Calculated properties

HSEsol predicts that rhombohedral ordered InP₀.₄As₀.₂Sb₀.₄ (R3m) has a calculated E_g of 0.00 eV. Measurements on bulk V2O3 (phase not stated) find a band gap of 0.66 eV (70 K). PBE predicts that the (0001) surface of corundum V2O3 (R-3c) (9.5 Å film) has a calculated E_g of 0.00 eV. r²SCAN+D3(BJ)-ATM predicts that double perovskite LiLa₂RuO₆(010) surface (thickness t = 11.6 Å) (remark: not the ground state) has a calculated E_g of 1.06 eV. LDA gives a (001) film of CaBi₂ (~9 Å thick) a calculated E_g of 0.00 eV. As measured, BN (hexagonal, P63/mmc) has a band gap of 5.9 eV (monolayer, 298 K, approximate value). HSE06@PBE predicts that a sheet of orthorhombic BN (Fmm2) (4L) has a calculated E_g of 4.93 eV. WC gives a (001) film of CuAuSn (~13 Å thick) a calculated E_g of 0.00 eV. Measurements on Mg0.5Zn0.5O (alloy) find a band gap of 4.5 eV (film). PBEsol gives the (11-20) surface of MgZnO2 (R-3m) (6.0 Å film) a calculated E_g of 1.06 eV. PBE predicts that monoclinic GaAlSe₃ (Cm) has a calculated E_g of 0.72 eV. As measured, bulk NiSi (Pnma) has a band gap of 0 eV (a metal, no gap). AM05 predicts that MnP-type NiSi(001) surface (Pnma) (thickness t = 8.4 Å) has a calculated E_g of 0.00 eV. HSE06 predicts that SrMgHfTiO6 (Pmmm) has a calculated E_g of 3.58 eV. PBE gives rhombohedral BeZnSTe(112̄0) surface (R3m) (thickness t = 5.9 Å) a calculated E_g of 1.41 eV. HSEsol gives vacancy-ordered double perovskite Rb2TiCl6 (Fm-3m) a calculated E_g of 3.45 eV.